Simulation summary

| Crystal | Space group | Method | Magnetic moment [μB/atom] | lab value |
|---|---|---|---|---|
| MnNiSi | Pnma, orthorhombic | r²SCAN | 1.0 | saturation moment per atom = 0.8733 μB (saturation magnetization) |
| AlAu2CrO4 | R-3m, rhombohedral | r2SCAN+U | 0.0 | - |